Task: estimate the SevenNet-0 (machine-learned potential) result for orthorhombic IrCo3 (space group Pmm2).
Answer: mean atomic volume 11.7 Å³/atom

Task: estimate the DFT-LDA result for monoclinic TiNbSi4 (space group C2/m) (+1.5% biaxial strain parallel to (001)).
Answer: mean atomic volume 14.4 Å³/atom

Task: estimate the SevenNet-l3i5 (machine-learned potential) result for trigonal ordered In0.25Ga0.25Al0.5N (space group P3m1).
Answer: mean atomic volume 12.2 Å³/atom

Task: estimate the PET-OMAD-S (machine-learned potential) result for monoclinic HfO2 (space group P21/c) (under uniaxial strain of -1% in the [010] direction).
Answer: mean atomic volume 11.3 Å³/atom
In the lab, unstrained HfO2 (P21/c) shows a volume of 11.53 Å³/atom (diffraction).

Q: What does PET-OMat-S (machine-learned potential) give for hexagonal MoWNbC3 (space group P-6m2) (P-6m2 ordering, 0% unlike pairs)?
A: The mean atomic volume is 10.9 Å³/atom.

Q: What does PBE+D3(BJ) give for zinc-blende ZnS (space group F-43m)?
A: The mean atomic volume is 19.8 Å³/atom.
In experiments on it, the volume is 20.51 Å³/atom (diffraction).

Q: What does DFT (PBEsol) give for NaLaHfSnO6 (space group I-4) (-0.8% uniaxial strain along [110])?
A: The mean atomic volume is 12.9 Å³/atom.

Task: estimate the PET-MAD-S 1.6+D3(BJ) (machine-learned potential) result for In2Ga3As5 (space group C2).
Answer: mean atomic volume 24.5 Å³/atom

Task: estimate the PBE+D3(BJ) result for hexagonal ReMo3S6Se2 (space group P-6m2) (under uniaxial strain of +0.5% in the [1-100] direction).
Answer: mean atomic volume 17.9 Å³/atom

Q: What does SevenNet-0 (machine-learned potential) give for monoclinic InP3O9 (space group Cc) (+0.8% biaxial strain parallel to (001))?
A: The mean atomic volume is 14.1 Å³/atom.
As measured, unstrained InP3O9 (Cc) has a volume of 13.12 Å³/atom (diffraction).

Q: What does DFT (PBE) give for cubic RuPd3 (space group Pm-3m)?
A: The mean atomic volume is 14.9 Å³/atom.

Q: What does SevenNet-l3i5 (machine-learned potential) give for SrPbHfTiO6 (space group I-4)?
A: The mean atomic volume is 13.2 Å³/atom.